Computed values

With PBE+D3, we obtain for 51R-SiC (space group R3m) (remark: doubtful: it includes the strain energy of another functional's geometry) a formation energy of -0.29 eV per atom. Experimentally, SiC (F-43m) has a formation enthalpy of -73.19 kJ/mol, or -0.3793 eV/atom (298.15 K).

Calculations on Li$_{2}$BeCrO$_{4}$ (space group C222$_{1}$) with r²SCAN yield a maximum local spin moment of 1.880 Bohr magnetons.

Calculations on Hf3Ge3N8 (space group R3) with PBEsol (remark: doubtful) yield a unit-cell parameter c of 6.470 Å.

With PBE, we obtain for fcc Ta (remark: doubtful: the cell is unstable against strain in DFT) an elastic stiffness c11 of 114.5 GPa, an elastic stiffness c12 of 230.7 GPa and an elastic stiffness c44 of 62.78 GPa.

With MACE-MPA-0 (machine-learned potential), we obtain for alpha-Ti (space group P63/mmc) (-1% biaxial strain in the (0001) plane) an E$_{strained}$ − E$_{unstrained}$ of 2.817 meV/atom and a mean in-plane stress (negative in compression) of -2.627 GPa.

With PBE, we obtain for TaNbN (space group P4/nmm) (ε = +1.6% along [110], all other strain components zero) a density of states within about 0.2 eV of the Fermi energy of 0.532 states/eV per atom.

With r²SCAN, we obtain for Ca3ReH7 (space group P63/mmc) (remark: doubtful: it includes the strain energy of another functional's geometry) a formation energy of -0.56 eV per atom.

With r²SCAN, we obtain for K4ZnAsP (space group R3m) (+3% uniaxial strain along [11-20]) a unit cell dimension a of 5.692 Å, a unit-cell parameter c of 26.39 Å, a mass density of 2.164 g/cm³, a ⟨d$_{NN}$⟩ of 2.854 Å, a minimum first-shell distance around Zn of 2.192 Å and a longest Zn bond length in the first coordination shell of 2.289 Å.

With WC, we obtain for NiMn (space group R-3m) a density of states within about 0.2 eV of the Fermi energy of 1.570 states/eV per atom and a Fermi velocity averaged over the Fermi surface of 2.932 10⁵ m/s.

With MACE-MPA-0 (machine-learned potential), we obtain for FeCo3 (space group Cmmm) (+1.2% biaxial strain in the (001) plane) a volume of 11.4 Å³/atom.

With EAM (force field), we obtain for FeCoPd (space group P3m1) a bulk modulus of 165 GPa.

Calculations on GeSi4C5 (space group R3m) (at 1 GPa) with LDA yield a calculated band-gap energy of 0.00 eV.